First-principles data

zinc-blende magnesium monosulfide by HSE06 -> cell volume per atom 22.7 Å³/atom [experimental value: MgS (Fm-3m): volume = 17.61 Å³/atom (diffraction)]
TmIrO4 (P21/c), (100) surface by r²SCAN -> ΔE_O* (r2SCAN) 2.652 eV, ΔE$_{ads}$(OOH) at the r²SCAN level 3.96 eV, r2SCAN adsorption energy of O relative to that of OOH -1.31 eV
Al$_{2}$AsP (P$\bar{4}$m2), interstitial fluorine (F$_{\mathrm{i}}$) by r2SCAN, against HSE06's band edges -> donor ionization energy ΔE$_{D}$ from the conduction band edge 1.54 eV, acceptor CTL w.r.t. VBM 0.38 eV, ionisation energy of the defect's deepest level with respect to the closer band edge 0.38 eV
CuFe$_{47}$Ge$_{16}$ (I4/mmm) by r²SCAN -> bulk modulus K 165 GPa
AlFeHf (Cmcm) by r2SCAN, from the Fermi surface -> average Drude plasma frequency 2.01 eV
NaCl-type manganese monotelluride by r²SCAN -> cell volume per atom 24.7 Å³/atom [experimental value: volume = 26.73 Å³/atom (diffraction)]
O$_{5}$SrZr$_{2}$ (Pnma), (001) surface plane by r²SCAN -> surface energy σ 0.96 J m⁻²
AlFeV$_{6}$ (Pm$\bar{3}$), (211) surface plane by r²SCAN -> workfunction 4.16 eV